Formula; Symmetry; System; measured; Method; Computed bandgap [eV]
Sn4Ga2S; #12; -; -; PBEsol; 0.00
C4H20Cl6Ir2O6; #2; (001)-plane biaxial strain: -0.8%; -; r²SCAN+D3(BJ); 2.46
hafnium oxide; #62; -; HfO2 (phase not stated): band gap = 5.8 eV (approximate value); HSE06; 6.08
stishovite (silica); -; -; optical gap = 8.75 eV (single crystal, 290 K, optical absorption threshold); PBEsol; 5.32
HfTi3Se8; #12; -; -; vdW-DF2; 0.00
In6Te2S; #12; -; -; MS0; 0.00
C9H5N; #2; external pressure of 2 GPa; -; r²SCAN+D3(BJ); 2.98
CaHfPb2O6; #99; -; -; HSE06; 2.17
HfNbS3Te; #156; -1.5% [1-100] uniaxial strain; -; vdW-DF-cx; 0.00
perovskite-type Mn4C; -; +1.2% [001] uniaxial strain; -; r2SCAN; 0.00
Cd2Zn3Ga3; R32; +3% biaxial strain in the (0001) plane; -; r²SCAN+D3(BJ); 0.00
potassium thiogallate; #5; -; -; r2SCAN; 3.62
CaMn2O8; #164; -; -; HSE06+D3(BJ); 2.84
Ca2RuIrO6; #12; -; -; r2SCAN; 0.00
In5Ga3Se8; #156; +1% [11-20] uniaxial strain; -; HSE06@PBE; 1.03
Pb3CdTe4; #166; -; -; HLE17; 0.86
Hf4RuRh; #123; -; -; HSE06; 0.00
YScN2; #12; -; -; r2SCAN; 0.47
Sb2Se2Te; R3m; +1.5% shear strain between [11-20] and [1-100]; -; r²SCAN+D4; 0.53
Ti3Cr3C4; #156; -; -; HSE06; 0.00
MoO3; Cmcm; -0.5% uniaxial strain along [010]; unstrained MoO3 (α): band gap = 3.0 eV (approximate, reported values vary from 2.7 to 3.2 eV); optB88-vdW; 0.00
Rb2TeSeS4; #1; -2.4% [001] uniaxial strain; -; HSE06; 2.08
mercuric bromide; #36; -; band gap = 3.6 eV (diffuse reflectance); HSE06@PBE; 3.31
Mn2FeCo; #38; -; -; r2SCAN; 0.00
CS2; P42/mnm; -; -; GW (G0W0@HSE06); 5.70
BeHg3Se2Te2; #35; -; -; HSE06; 0.78
β-lead dioxide; -; (110)-plane biaxial strain: -0.5%; unstrained PbO2 (β, P42/mnm): optical gap = 1.7 eV; TPSS; 0.00
C3H6MoN2O6; #11; -; -; HSE06; 4.13
Ca2ScNbO6; #225; -; -; GW (G0W0@r²SCAN); 4.66
Y2PdAg; #225; lattice fixed to that of Sc2PdAg; -; r²SCAN-L; 0.00
chalcopyrite silver aluminum selenide; #122; -1.6% [110] uniaxial strain; unstrained AgAlSe2 (I-42d): band gap = 2.55 eV; r²SCAN0; 3.29
C3I3N3; #167; -; -; HSE06+D3; 3.93